Simulation summary

beta-GaNaO₂ by DFT (r2SCAN) → mean atomic volume 13.1 Å³ per atom; vs expt.: volume = 13.12 Å³/atom (diffraction)
Ge₃O₈Si in #154 by DFT (r2SCAN) → mean atomic volume 13.3 Å³ per atom